DFT results

cubic zirconium orthosilicate (ZrSiO4) in No. 216 | r2SCAN meta-GGA (remark: without LO-TO splitting) | maximum zone-center phonon frequency (no LO-TO splitting): 1067 1/cm [experiment: ZrSiO4 (zircon, tetragonal, I41/amd): highest zone-centre phonon 1008 cm⁻¹ (Raman spectroscopy)]